Calculated properties

Q: What does PBEsol give for CuAl$_{2}$B$_{6}$ (space group C2/m) (biaxially strained by -1.2% in the (001) plane)?
A: The volume is 8.3 Å³ per atom.

Task: estimate the LDA result for Pb$_{5}$S$_{3}$Te$_{2}$ (space group I4/mmm) (biaxially strained by +0.75% in the (110) plane).
Answer: volume 28.6 Å³ per atom

Task: estimate the SevenNet-l3i5 (machine-learned potential) result for YLuRu$_{6}$C$_{4}$ (space group P6/mmm) (biaxially strained by +2.25% in the (0001) plane).
Answer: volume 12.9 Å³ per atom

Task: estimate the LDA result for SrSnO3 (space group Imma).
Answer: volume 13.1 Å³ per atom
Experimentally, SrSnO3 (Pnma) has a volume of 13.07 Å³/atom (diffraction).